First-principles data

Li$_5$Pt (space group #189) by PBEsol → volume 15 Å³ per atom
W$_2$Ru$_6$Al$_3$Ga (space group #107) by PET-MAD-S 1.6 (machine-learned potential) → volume 14 Å³ per atom
Mg2Si (space group Fm-3m), -2% biaxial strain in the (111) plane by PBEsol → volume 20 Å³ per atom; vs measured: unstrained Mg2Si (Fm-3m): volume = 21.34 Å³/atom (diffraction)
wolframite-type InVO4 (space group P2/c), at 3 GPa by PET-OMat-S (machine-learned potential) → volume 11 Å³ per atom; vs measured: InVO4 (Cmcm) at ambient pressure: volume = 13.53 Å³/atom (diffraction)
Au$_3$NbTe$_4$ (space group #215) by r²SCAN → volume 31 Å³ per atom
TaGe2 (space group P6222) by HSE06 → volume 16 Å³ per atom; vs measured: volume = 15.79 Å³/atom (diffraction)
Ru2WNbTa2 (space group Cmmm, #65) by HSE06 → volume 16 Å³ per atom
Mg$_4$Si$_3$GeN$_8$ (space group #1), -1.2% uniaxial strain parallel to [010] by PET-OMAD-S+D3(BJ) (machine-learned potential) → volume 11 Å³ per atom
NaLaS2 (space group R-3m) by MACE-MPA-0 (machine-learned potential) → volume 26 Å³ per atom
LuScTe$_2$BrCl (space group #25), -3% isotropic strain within the (001) plane by LDA → volume 28 Å³ per atom
In4As2PSb (space group I-4), +2% biaxial strain in the (001) plane by GFN1-xTB (tight binding) → volume 29 Å³ per atom
Ti3C2Ga (space group P63/mmc) by r²SCAN → volume 12 Å³ per atom
CaScZn4 (space group F-43m) by PBEsol → volume 17 Å³ per atom
TiWS2Se2 (space group P-3m1), at 6 GPa by GFN1-xTB (tight binding) → volume 16 Å³ per atom
Hf$_2$AlSi$_2$ (space group #71) by r2SCAN+SOC → volume 17 Å³ per atom
L12 CoPd$_3$ by PET-OMat-S (machine-learned potential) → volume 14 Å³ per atom